TiNbGe₂Si₂ (C2), (100) facet, 8.5 Å slab | r2SCAN+rVV10 (remark: doubtful: it includes the strain energy of another functional's geometry) | surface energy: 1.96 J/m²
HfPt₉Zn₂ (P4/mmm) | r2SCAN | lattice constant a: 3.948 Å | lattice constant c: 11.71 Å
Mn2Te3 (P63/mcm) | LDA | magnetic moment: 1.20 μB per atom
Li2TeS3 (P21/c), (001) surface, 11.5 Å film | r2SCAN | calculated smallest direct gap: 1.227 eV; vs experimental value: bulk Li2TeS3 (P21/c): optical gap = 1.95 eV (at an unstated temperature, from the optical absorption spectrum)
Cs2PtHgBr6 (I4/mmm), (100) surface, 15.6 Å film | PBEsol | calculated smallest direct gap: 0.843 eV
Fe₄Pd₄Ni₅ (I4/m) | PBEsol+DMFT | largest lasting moment of a d shell in the paramagnet: 2.691 μB | largest instantaneous moment of a d shell: 2.864 μB
PtPd₅Ag₄ (P4/mmm), (110) facet, 5.9 Å slab | HSE12s (remark: doubtful: it includes the strain energy of another functional's geometry) | surface energy: 1.18 J/m²
Ti₃PtC₂ (P6₃/mmc), nitrogen replacing carbon (N_{C}), site fraction 1/16 | TM | density of states within about 0.4 eV of the Fermi level: 0.544 states/eV per atom
Cd4GeSiO8 (P2/m), neutral O vacancy (next to 1 Si), 28-atom cell, from the pure elements | MACE-MPA-0 (machine-learned potential) | formation energy: 3.50 eV
Hf₃ZrC₄ (P4/mmm), (110) facet, 6.9 Å slab | r2SCAN+rVV10+SOC | density of states within about 0.2 eV of the Fermi level: 0.160 states/eV per atom
Rh₃Sn (Fmmm) | HSE06 | density of states within about 0.4 eV of the Fermi level: 0.772 states/eV per atom | shear modulus (Hill average): 84.00 GPa | Young's modulus (Hill average): 224.8 GPa | Poisson's ratio (Hill average): 0.338 | longitudinal speed of sound in a polycrystal: 5.375 km/s | transverse speed of sound in a polycrystal: 2.657 km/s
Sr2Cu (I4/mcm), (101) surface, 5.1 Å film | HSEsol | calculated band gap: 0.00 eV
Pd7SnSb2 (I4/mmm), neutral Pd interstitial, 30-atom cell, from the pure elements | PBEsol | formation energy: -0.34 eV
cubic antiperovskite PdCu₃N, platinum replacing palladium (Pt_{Pd}), site fraction 1/8 | rev-vdW-DF2 | density of states within about 0.4 eV of the Fermi level: 0.136 states/eV per atom
ThOsSi3 (I4mm), neutral Os vacancy, 25-atom cell | r2SCAN-L | density of states within about 0.4 eV of the Fermi level: 0.394 states/eV per atom
TiPtSi2 (Pmn21) | r2SCAN+SOC | density of states within about 0.2 eV of the Fermi level: 0.382 states/eV per atom
Ba₃NiO₄ (R3̄c), chromium replacing nickel (Cr_{Ni}), site fraction 1/4 | WC | net spin moment of the cell: 8 μB | largest spin moment on one atom: 2.072 μB
Sr₂Ag₂In, (101)-oriented slab, thickness: approx. 9 Å, indexing: ordered cell, substitution: Ba for outermost Sr | rev-vdW-DF2 | work function: 2.56 eV
Ru₃Pt₄NiAl₄ (Cm) | r2SCAN+SOC | density of states within about 0.4 eV of the Fermi level: 0.693 states/eV per atom
FrRuF₆ (R3̄m), (112̄0) facet, 8.1 Å slab | PBEsol | largest spin moment on one atom: 1.708 μB
Sr₃TaTi₂O₉ (P3̄m1) | r2SCAN | density of states within about 0.4 eV of the Fermi level: 0.204 states/eV per atom
Hg₂SnSiAs₄ (I4̄), (100) facet, 12.0 Å slab | HSE06 | calculated band gap: 1.13 eV
ScAuIn₅ (P4/mmm), neutral antisite scandium on the indium sublattice (Sc_{In}) (12-fold site), 28-site supercell, all Δμ = 0 relative to the elemental phases | PBEsol | formation energy: -1.23 eV
CrAs₂ (C2/m), (110) facet, 8.8 Å slab | v2-sregTM (remark: doubtful) | density of states within about 0.2 eV of the Fermi level: 0.841 states/eV per atom
Sn₄Cd₅PbSe₂Te₈ (Amm2) | vdW-DF | density of states within about 0.4 eV of the Fermi level: 0.189 states/eV per atom
ScPd4As2 (P42/mnm), Pb substituting for As, 1 in 8 | r2SCAN-L | density of states within about 0.4 eV of the Fermi level: 0.582 states/eV per atom
Ba₃NiSb₂O₉ (P3̄m1), bismuth replacing antimony (Bi_{Sb}), site fraction 1/4 | PBEsol+DMFT | largest lasting moment of a d shell in the paramagnet: 1.862 μB | largest instantaneous moment of a d shell: 1.900 μB
bcc Fe (Im3̄m) | PBEsol | density of states within about 0.4 eV of the Fermi level: 0.929 states/eV per atom | spin polarisation near the Fermi level: 35.86 % | largest spin moment on one atom: 2.142 μB; vs experimental value: ordered moment = 2.22 μB (bcc, for Fe, polarised neutron diffraction)
Zr3TiS8 (R-3m), sheet, 1 layer | GW (G0W0 from r2SCAN) | calculated smallest direct gap: 2.205 eV
Cs3Rb2I5 (C2/m), (100) surface, 15.3 Å film | HSE06 | electron affinity: 1.69 eV
La₂ScAlO₆ (R3̄) | MACE-MPA-0 (machine-learned potential) | formation energy: -3.56 eV per atom
NbW₃S₅Te₃ (P3m1) | rVV10 | density of states within about 0.4 eV of the Fermi level: 0.303 states/eV per atom